Computed values

| compound | symmetry | case | method | result | experiment |
|---|---|---|---|---|---|
| Pb3SnSSe3 | P1, #1 | - | DFT-LDA | computed largest energy gap near the Fermi level 0.274 eV; computed energy separation between the highest filled and lowest empty states 0.274 eV | - |
| Zn3Se2Te | P63mc, #186 | S_{Te}, 16.7% S doping | BEEF-vdW | computed largest energy gap near the Fermi level 0.439 eV; computed energy separation between the highest filled and lowest empty states 0.439 eV | - |
| Tl2Sn2S3 | C2/c, #15 | - | GGA-PBEsol | computed largest energy gap near the Fermi level 0.444 eV; computed energy separation between the highest filled and lowest empty states 0.444 eV | - |
| tetragonal PtS | - | substitutional vanadium on the Pt site, 1 out of 16 | r2SCAN meta-GGA | computed largest energy gap near the Fermi level 0.490 eV; computed energy separation between the highest filled and lowest empty states 0.490 eV | undoped PtS (tetragonal, B17, P42/mmc): optical gap 0.8 eV (polycrystal) |
| ordered Cd0.875Zn0.125S | Imm2, #44 | - | HSE06 hybrid DFT | computed largest energy gap near the Fermi level 1.216 eV; computed energy separation between the highest filled and lowest empty states 1.216 eV | - |
| P | Amm2 | C substituting for P (site 4 of 4), 1 in 24 | r2SCAN+D3(BJ) | computed largest energy gap near the Fermi level 0.758 eV; computed energy separation between the highest filled and lowest empty states 0.000 eV | undoped P (A17, Cmce): band gap 0.3 eV |
| Al2B5N7 | Cm, #8 | neutral V_{N} (site 4 of 4), periodic cell with 42 atoms | HSE06 hybrid DFT | computed largest energy gap near the Fermi level 2.779 eV; computed energy separation between the highest filled and lowest empty states 0.000 eV | - |
| orthorhombic BeSiN2 | - | Se_{Be}, 25% Se doping | DFT-LDA | computed largest energy gap near the Fermi level 1.261 eV; computed energy separation between the highest filled and lowest empty states 1.261 eV | - |
| Al2AsSb | I-42d | - | GGA-PBEsol | computed largest energy gap near the Fermi level 1.165 eV; computed energy separation between the highest filled and lowest empty states 1.165 eV | - |
| α-quartz GeO2 | P3121, #152 | Ni_{Ge}, 16.7% Ni doping | r2SCAN0 | computed largest energy gap near the Fermi level 1.834 eV; computed energy separation between the highest filled and lowest empty states 1.834 eV; net μ_spin per cell 4 μB; largest local spin magnetic moment μ_spin 2.151 μB | undoped GeO2 (hexagonal, quartz type, P3121): band gap 6.6 eV |
| MgC2 | P42/mnm, #136 | Bi_{Mg}, 1 out of 16 | r2SCAN meta-GGA | computed largest energy gap near the Fermi level 2.089 eV; computed energy separation between the highest filled and lowest empty states 0.000 eV | - |
| ordered Ga0.4Al0.6P0.8Sb0.2 | Imm2, #44 | As_{P} (site 3 of 4), 1 out of 12 | DD-r2SCANH+SOC | computed largest energy gap near the Fermi level 1.493 eV; computed energy separation between the highest filled and lowest empty states 1.493 eV | - |
| LiCuIn2Se4 | I-42m, #121 | neutral V_{In}, periodic cell with 32 atoms | HSE06 hybrid DFT | computed largest energy gap near the Fermi level 0.696 eV; computed energy separation between the highest filled and lowest empty states 0.253 eV; net μ_spin per cell 3 μB; largest local spin magnetic moment μ_spin 0.292 μB | undoped LiCuIn2Se4 (alloy, I-42d): band gap 1.5 eV |
| monoclinic Ba2TiO4 | - | H_{O} (site 1 of 4), 1 out of 16 | GGA-PBEsol | computed largest energy gap near the Fermi level 3.348 eV; computed energy separation between the highest filled and lowest empty states 0.520 eV | - |
| TiZrTaSe6 | - | Cd_{Ti} in a sheet, 1 out of 4 | optPBE-vdW | computed largest energy gap near the Fermi level 0.208 eV; computed energy separation between the highest filled and lowest empty states 0.000 eV | - |
| K2HSBr | P21/m | Rb substituting for K (7-fold site), 1 in 12 | r2SCAN meta-GGA | computed largest energy gap near the Fermi level 4.039 eV; computed energy separation between the highest filled and lowest empty states 4.039 eV | - |